First-principles data

At the DFT-PBE level, AlGaNP [Pm] (1 + 1 superlattice) shows an atomic volume of 16 Å³ per atom.
At the PET-OMat-S (machine-learned potential) level, HfTaCN [R3m] shows an atomic volume of 12 Å³ per atom.
According to DFT-PBEsol, GeO4Si [Pmn21] has an atomic volume of 9 Å³ per atom.
At the DFT-PBE level, Ta3Ti [Cmmm] shows an atomic volume of 18 Å³ per atom.
According to PET-OMAD-S (machine-learned potential), Li4S4Ti [I-42m] has an atomic volume of 20 Å³ per atom.
At the DFT-PBEsol level, cubic perovskite BaO3Ti shows an atomic volume of 13 Å³ per atom. Measurements on it find a volume of 12.89 Å³/atom (diffraction).
At the rev-vdW-DF2 level, TiMoSe4 [P-6m2] shows an atomic volume of 21 Å³ per atom.
According to DFT-PBEsol, AlN2W [P3m1] has an atomic volume of 11 Å³ per atom.
At the revPBE level, HfGeSi [F222] shows an atomic volume of 17 Å³ per atom.
At the PET-OMat-S (machine-learned potential) level, MgN2SrZn [P2/m] (superlattice period 1 + 1) shows an atomic volume of 14 Å³ per atom.
According to GFN1-xTB (tight binding), Al2AsP [P-4m2] (superlattice period 1 + 1) has an atomic volume of 21 Å³ per atom.
According to DFT-PBEsol, GaIrRe6 [P4/mmm] (superlattice period 1 + 1) has an atomic volume of 14 Å³ per atom.